1. TiZr6Ba7O21 in R-3: r²SCAN D_calc 6.17 g/cm³, cohesive energy per atom 6.79 eV/atom
2. MoVSr2O6 in Fm-3m: r²SCAN V/N 12 Å³ per atom
3. NaAuO2 in C2/m, temperature: 300: Boltzmann equation in PET-MAD, on a structure that the potential relaxed and DFT didn't directionally averaged lattice contribution to the thermal conductivity at 300 K (MLFF + BTE) 16.30 W m⁻¹ K⁻¹, phonon thermal conductivity in the direction of highest conductivity at 300 K from Boltzmann transport calculations with an ML potential 39.65 W m⁻¹ K⁻¹, smallest principal value of the MLIP-based BTE lattice thermal conductivity tensor at 300 K 3.27 W m⁻¹ K⁻¹, κ_L,max/κ_L,min at 300 K (MLIP, BTE) 12.13, average lattice thermal conductivity without isotope scattering at 300 K from the Boltzmann transport equation with a machine-learned interatomic potential 16.31 W m⁻¹ K⁻¹, MLIP-predicted mean relative line width of the phonon modes at 300 K from the Peierls-Boltzmann equation 2.77 %
4. TaBO4 in I41/amd, temperature: 300: Boltzmann equation in r2SCAN κ_l,avg (300 K, phonon BTE, r2SCAN) 46.06 W m⁻¹ K⁻¹, lowest directional κ_L at 300 K (r2SCAN) 43.1 W m⁻¹ K⁻¹, ratio of maximum to minimum directional lattice thermal conductivity at 300 K from the Boltzmann transport equation with the r2SCAN functional 1.20, r2SCAN Boltzmann-equation mean phonon linewidth relative to frequency at 300 K 0.65 %, ratio of coherence conductivity κ_c to total lattice thermal conductivity κ_L at 300 K (BTE with the r2SCAN functional) 0.99 %
5. RuMo5 (01-11) in P-3m1: r2SCAN+rVV10 specific surface energy 3.3 J/m^2
6. Pt2Ga2Ge in P-3m1: r²SCAN current spin polarisation (positive for majority spin) 0.00 %, minimum plasma frequency over all directions 3.29 eV, ω_p (maximum over directions) 6.10 eV, bulk resistivity times mean free path, ρ_0λ 14.1 10⁻¹⁶ Ω m², resistivity times electron mean free path along the axis where the product is smallest 11.3 10⁻¹⁶ Ω m², ρλ along the worst axis 27.7 10⁻¹⁶ Ω m²
7. Rh2SrSi2 in I4/mmm: r²SCAN incompressibility 92 GPa
8. SnGe2O6 in P321: r²SCAN D_calc 6.60 g/cm³, energy above the convex hull of competing phases 17 meV atom⁻¹, cohesive energy per atom 4.94 eV/atom
9. WFe3O6 in P1, double counting: following, bands: pbesol, kelvin: 600, wavelength: 633: PBEsol+DMFT at 600 K with no U on the anions, paramagnetic, at long wavelengths zero-frequency electronic refractive index n(0) within DMFT 2.42
10. TaSe2 in C2/m: r²SCAN hyperbolic window width ΔE 0.06 eV, C* (CIE L*C*h) 19, CIELAB L* 71, a* (CIE 1976 L*a*b*) -5, b* color value (+ yellow, − blue) 18, lowest plasma energy ħω_p over all polarisations 1.44 eV
11. Rh3La5 in P4/ncc: r²SCAN G 8 GPa, Young's modulus of elasticity 24 GPa
12. TiHgCu2Te4 in P-42m: r²SCAN enthalpy of formation -0.4 eV/atom
13. ordered Mg0.5Cd0.5SnP2 (110) in I-4: r2SCAN+rVV10 specific surface energy 0.9 J/m^2
14. Nb2Ta2TiN6 in C2/m: GGA-PBEsol G 170 GPa, Young's modulus of elasticity 427 GPa
15. Cu2ThP2 in P-3m1: LAK V/N 19 Å³ per atom; vs observed: volume 18.18 Å³/atom (diffraction)
16. Ni3MnO4 in Cmmm: r2SCAN+U V/N 10 Å³ per atom
17. ZnAsP in Pna21: r2SCANh calculated direct band gap 2.47 eV, calculated band gap including spin-orbit coupling 2.05 eV, D_calc 4.40 g/cm³, energy above the convex hull of competing phases 22 meV atom⁻¹
18. Ti8N7 in Fm-3m: linear response in LDA largest Stoner product 0.52
19. TiSiO4 (010) in Cmmm: r²SCAN specific surface energy 0.9 J/m^2
20. Mo2Cs3N5 (01-12) in R-3c: r²SCAN specific surface energy 0.7 J/m^2
21. Bi2Se2S in Pnma: r²SCAN enthalpy of formation -0.4 eV/atom
22. GaAsHCl in P3m1: HSE06 calculated E_gap 2.2 eV
23. YTaIr2Sb2 in Pmn21, (110) surface: r²SCAN specific surface energy 1.7 J/m^2
24. NiMg3O4 in P4/mmm: r2SCAN+U D_calc 4.38 g/cm³, energy above the convex hull of competing phases 6 meV atom⁻¹